formula & space group & system & theory & remark & result & observed \\
\hline
trigonal Ga$_2$Bi$_2$Te$_5$ & P$\bar{3}$m1 & - & r2SCAN+D4 & - & net magnetization 0.00 μB/atom & - \\
orthorhombic Cu$_2$CsCl$_3$ & Cmcm & - & r2SCAN+rVV10 & - & atomic volume 24.6 A^3/atom & volume = 26.32 Å³/atom (diffraction) \\
tetragonal Sn$_2$InCl$_5$ & I4/mcm & - & HSE06 & - & calculated minimum direct band gap 3.51 eV; calculated band-gap energy (incl. SOC) 3.43 eV & - \\
CsTl2BiF6 & Pmmm & - & HSE06 & without LO-TO splitting & top zone-centre optical mode 372 cm^-1 & - \\
orthorhombic Tl$_2$PoO$_3$ & Pnma & - & HSE06 & - & calculated band-gap energy 2.41 eV & - \\
rhombohedral ZnBa$_3$O$_4$ & R3m & - & r²SCAN & - & calculated band-gap energy 2.37 eV & - \\
orthorhombic Na$_2$Si$_3$O$_7$ & Cmc2$_1$ & - & HSE06 & - & calculated band-gap energy 6.58 eV & - \\
orthorhombic Na$_7$H$_2$P$_3$O$_{12}$ & Pmn2$_1$ & - & r2SCAN, of the electrons alone, at long wavelengths & - & index of refraction 1.472; birefringence 0.037 & - \\
tetragonal Ru$_2$LaSi$_2$ & I4/mmm & - & r²SCAN & - & lowest principal resistivity ρ$_{min}$ at 300 K (phonon scattering only) 10.09 uOhm cm; ratio of the largest to the smallest principal resistivity 2.46; phonon-limited resistivity at 77 K from the Ziman formula (r2SCAN) 2.39 uOhm cm; r2SCAN relative temperature coefficient of the electron-phonon resistivity, d(ln ρ)/dT, at 300 K 0.38 % per K; Drude momentum relaxation time at T = 300 K calculated with r²SCAN 16.7 fs; ħω_p (r²SCAN) 4.19 eV & - \\
rhombohedral LaAlO3 & R-3c & temperature: 300 & r²SCAN & - & max. principal κ$_L$ (300 K, BTE, r2SCAN) 11.40 W/(m K); r2SCAN BTE phonon thermal conductivity κ$_{ph}$ in the direction of poorest heat conduction at 300 K 9.36 W/(m K); κ$_{ph}$ anisotropy ratio (max/min, 300 K, r2SCAN-BTE) 1.22; direction-averaged phonon thermal conductivity of the isotopically pure crystal at 300 K from the Boltzmann transport equation with r2SCAN 10.05 W/(m K); mean fractional phonon linewidth at T = 300 K from r²SCAN Boltzmann transport calculations 2.1 %; wave-like tunneling fraction of the lattice thermal conductivity at 300 K from the Boltzmann transport equation with r2SCAN 7 % & - \\
K2ZrO3 & Cmcm & - & HSE06 & - & calculated band-gap energy 5.08 eV & - \\
orthorhombic CsGeI$_3$ & Cmc2$_1$ & - & r2SCAN+rVV10 & - & ΔH$_f$ -0.93 eV per atom & - \\